DFT-PBE gives GaAl5As6 (C2/m) a cell volume per atom of 18.8 Å³/atom. SevenNet-l3i5 (machine-learned potential) predicts that GaAl5SbAs5 (Pm, No. 6) has a cell volume per atom of 24.8 Å³/atom. DFT-PBEsol gives NaSi2 (P4132, No. 213) a cell volume per atom of 21.4 Å³/atom. DFT-PBE predicts that InAl3Ga2N6 (Cm, No. 8) has a cell volume per atom of 11.8 Å³/atom. GFN1-xTB (tight binding) gives SnGeSi4 (Cm, No. 8) a cell volume per atom of 25.7 Å³/atom. DFT (LDA) gives BaSnS2 (P21/c, No. 14) a cell volume per atom of 27.1 Å³/atom. Experiment gives it a volume of 28.57 Å³/atom (diffraction). rigid-ion Morse (force field) predicts that ordered Mg0.2Zn0.8O (I-4, No. 82) has a cell volume per atom of 11.7 Å³/atom. DFT-PBE gives rocksalt tin monotelluride a cell volume per atom of 32.6 Å³/atom. Measurements on it find a volume of 31.45 Å³/atom (diffraction).